YNiSn (Pnma): calculated and measured properties

Volume: calculated: PBE 20.55 Å³/atom; r²SCAN 20.25 Å³/atom; r²SCAN+rVV10 20.01 Å³/atom | measured: 20.23 Å³/atom (diffraction); 20.30 Å³/atom (diffraction)